AlAs, (110)-oriented film, ~14 Å thick, outermost As replaced by P by PBEsol+D3(BJ) => calculated bandgap 0.72 eV
CuPt-type Ga2AsSb, (11-20)-oriented surface, 4.2 Å slab by PBE => surface energy 0.36 J m-2
TaMoS2Se2 in P3m1, As substituting for S (next to 3 Ta), 1 in 8 by PBE+D3(BJ) => density of electronic states g(E) within roughly 0.4 eV on either side of the Fermi level 0.379 states/eV per atom
HfZr7N8 in C2/m, neutral point defect V_{Zr} (site 4 of 4), 32-atom simulation cell by r2SCAN => mean outward relaxation of the nearest neighbours around the defect 0.098 Å, maximum host-atom displacement Δr_max 0.126 Å
Al3AsP2 in Cmc21 by r²SCAN+D3(BJ)-ATM => hole effective mass (harmonic mean over directions) 0.422 mₑ, polycrystalline shear modulus in the Voigt-Reuss-Hill approximation 47.99 GPa, Young's modulus (Voigt–Reuss–Hill average) 121.7 GPa, Γ-point frequency of the computational cell's topmost phonon branch 442.8 1/cm, ΔH_mix relative to AlP (P63mc) and AlAs (P63mc) 2.037 meV/atom
Ge3Si3N8 in Imm2, neutral point defect V_{Si} (4-fold site), 28-atom simulation cell, with respect to the elemental phases by LDA (remark: doubtful: it includes the strain energy of another functional's geometry) => defect formation enthalpy ΔH_f 9.13 eV
Ti5VC6 in C2/m, (010)-oriented surface, 13.6 Å slab by PBEsol => work function 3.72 eV
YbMg2SbBi in P3m1 by PBE (remark: doubtful) => static dielectric constant 19.9
3C-SiC, neutral point defect V_{C}, in the silicon-rich limit, using a cell of 54 atoms by SCAN (remark: doubtful: it includes the strain energy of another functional's geometry) => defect formation enthalpy ΔH_f 4.49 eV
CuNbO3 in R-3c, (11-20)-oriented surface, 10.3 Å slab by AM05 => ionization potential 5.47 eV
ZrSn3Se8 in P-3m1, 2D sheet, 2 layers thick by PBE+D3(BJ) (remark: doubtful: the gap is so narrow that the bands may be inverted) => hole effective mass (harmonic mean over directions) 0.519 mₑ
alpha-quartz GeO2 in P3221, (0001) surface, 9.6 Å film by optB86b-vdW => ionization potential 8.43 eV
AlN in F-43m, (110)-oriented surface, 6.2 Å slab by MS2 (remark: doubtful: it includes the strain energy of another functional's geometry) => surface energy 2.49 J m-2
TaSi3C4 in P3m1, neutral Ta vacancy, 32-atom cell, from the pure elements by r2SCAN (remark: doubtful: it includes the strain energy of another functional's geometry) => defect formation enthalpy ΔH_f 3.12 eV
Sc2AlN3 in I4/mmm, (110) surface, 6.6 Å film by rev-vdW-DF2 => ionization potential 3.89 eV
delafossite PdCoO2 in R-3m, (11-20)-oriented surface, 8.4 Å slab by PBEsol => work function 4.69 eV [lab value: PdCoO2 (R-3m): work function 7.8 eV (single crystal, (0001) face, scanning tunnelling microscopy)]